According to MACE-MPA-0 (machine-learned potential), lanthanum monoxide (LaO) (space group Fm3̄m) has a bulk modulus of 163 GPa. According to DFT-PBE, alpha-sodium iridate (-1.5% biaxial strain in the (001) plane) has a density of states within about 0.4 eV of the Fermi level of 0.476 states/eV per atom, a spin polarisation near the Fermi level of -44.48 %, a largest spin moment on one atom of 0.614 μB, an energy relative to the unstrained cell of 4.001 meV/atom and a mean in-plane stress, positive in tension of -3.192 GPa. Experimentally, unstrained Na2IrO3 (C2/m) has an ordered moment of 0.22 μB (single crystal, for Ir, single-crystal neutron diffraction). According to PET-OMat-S+D3(BJ) (machine-learned potential), HgCdSTe (space group P3m1) has a volume of 30 Å³ per atom. At the PET-OMat-S (machine-learned potential) level, Hg₂Cd₃S₂Te₃ (space group Cm) (-1.5% biaxial strain in the (001) plane) shows an energy relative to the unstrained cell of 1.931 meV/atom and a mean in-plane stress, positive in tension of -0.648 GPa. At the PET-OMat-S (machine-learned potential) level, PbGaPt₆ (space group P4/mmm) (+0.5% biaxial strain in the (100) plane) shows an energy relative to the unstrained cell of 0.325 meV/atom and a mean in-plane stress, positive in tension of 0.623 GPa. According to LDA (VWN), TaZr₂TiSi₄ (space group Pmm2) has a density of states within about 0.2 eV of the Fermi level of 0.539 states/eV per atom. According to LAK, Ti₃GeO₈ (space group Cmmm) (on the lattice of Sn3GeO8) has a calculated band gap of 1.7 eV. At the revPBE level, zinc-blende ZnS (space group F4̄3m) shows a bulk modulus of 64 GPa. Measurements on ZnS (F-43m) find a bulk modulus of 77.1 GPa. According to DFT-r2SCAN, AlTi₆Sb (space group P6̄m2) (at 7.5 GPa) has a lattice constant a of 5.709 Å, a lattice constant c of 4.617 Å, a density of 5.555 g/cm³ and a mean distance to the nearest neighbour of 2.833 Å. At the DFT-PBEsol level, CoTiSi (space group P6̄2m) (+1.5% uniaxial strain along [0001], other dimensions held) shows a mean distance to the nearest neighbour of 2.402 Å, a shortest distance from Si to its first shell of neighbours of 2.310 Å and a longest distance from Si to its first shell of neighbours of 2.608 Å. At the DFT-PBE level, an isolated sheet of ordered In₀.₅Ga₀.₅S (+1% uniaxial strain along a shortest lattice vector, other dimensions held) shows an ionization potential of 6.3 eV. According to DFT-r2SCAN, potassium antimonide (K₃Sb) (space group P6₃/mmc) (remark: without LO-TO splitting) has a highest zone-center phonon frequency of 135 cm⁻¹. At the PET-OMat-S (machine-learned potential) level, ordered Ge₀.₇₅Si₀.₂₅ (space group P4̄m2) (-0.75% uniaxial strain along [100]) shows an energy relative to the unstrained cell of 0.507 meV/atom and a uniaxial stress, positive in tension of -0.940 GPa. According to DFT-PBEsol, Sr2SnTiO6 (space group P4/mmm) (started as P4/mmm) has a formation energy of -2.8 eV per atom. According to SevenNet-l3i5+D3(BJ) (machine-learned potential), HfZr3O8 (space group I-42m) (at 12 GPa) has a volume of 11 Å³ per atom. At the DFT (LDA) level, TaVSi4 (space group P2) (+2% biaxial strain in the (100) plane) shows a volume of 14 Å³ per atom.